According to band alignment in G0W0 (on r2SCAN's bands), the SrSi₇N₁₀(100) surface (Pc) (remark: from the mean of two faces 0.5 eV apart) has an ionisation energy of the most stable surface (G₀W₀) of 6.77 eV and an electron affinity χ of the lowest-energy surface from G_0W_0 of 0.73 eV. At the r2SCAN+U level, BaMnPO₄F₂ (P2₁/c) shows a calculated E_g (direct) of 1.70 eV and a calculated energy gap including spin-orbit interaction of 1.68 eV. At the r2SCAN level, intermetallic Sr₂IrAl (R3m) shows a ΔE_f of -0.5 eV atom⁻¹. At the r2SCAN level, the intermetallic Sr₃Mg₂In₉(112) surface (Immm) shows a vacuum work function of 3.5 eV. At the r2SCAN level, the copper nickel oxide CuNi₉O₁₀ (P1̄) shows a modulus of elasticity in shear of 89 GPa and an elastic modulus of 235 GPa. At the r2SCAN level, the intermetallic SrAu₂Zn₉(211) surface (I4₁/amd) shows a surface energy σ of 1.1 J/m^2. According to r2SCAN, a neutral V_Cu center in lithium copper sulfide LiCu₃S₃ (R3̄) (Cu-rich) has an energy of formation of 1.3 eV. According to HSE06, the zinc zirconium nitride ZnZrN₂ (Pna2₁) has a calculated E_g (direct) of 4.04 eV and a calculated energy gap including spin-orbit interaction of 3.74 eV. According to r2SCAN+rVV10, the gallium aluminum nitride GaAl₂N₃ (Cm) has a modulus of elasticity in shear of 125 GPa and an elastic modulus of 313 GPa. According to r2SCAN, the lithium copper aluminum oxide Li₄CuAl₃O₈ (R3̄m) has a largest local moment of 1.00 μB, a μ_0M_s of 0.00 T and an energy by which FM order is favored over the best competing order of -39 meV per magnetic atom. According to QSGW, ordered MgSe₀.₇₅S₀.₂₅ (R3m) has an E_g^dir (QSGW) of 5.39 eV. According to PBEsol, Nb3Te (Pm-3n) has a ΔE_f of -0.2 eV atom⁻¹. According to r2SCAN+rVV10, the lutetium yttrium oxide LuYO₃ (Pnma) has a CBM effective mass of 0.52 m_e. According to r2SCAN, the nickel rhodium germanide Ni₇RhGe₈ (P1̄) has a ΔE_f of -0.3 eV atom⁻¹. In experiments on Ba2ZnS3 (Pnma), the volume is 26.74 Å³/atom (diffraction). At the r2SCAN+rVV10 level, the barium zinc sulfide Ba₂ZnS₃ (Pnma) shows a cell volume per atom of 26 A^3/atom. According to the study of a defect in HSE06 (with r2SCAN+rVV10's lattice and size correction), a Hᵢ center in β-HfNBr (R3̄m) has a HSE06 defect acceptor level above the VBM of 1.88 eV, a HSE06 trap depth of the deepest defect level, relative to the nearest band edge of 0.92 eV, a HSE06 donor level of H_i below the conduction band minimum of 0.92 eV and an E_f(H_i⁺, E_F = E_VBM) from HSE06 referenced to H₂(g) of -0.12 eV.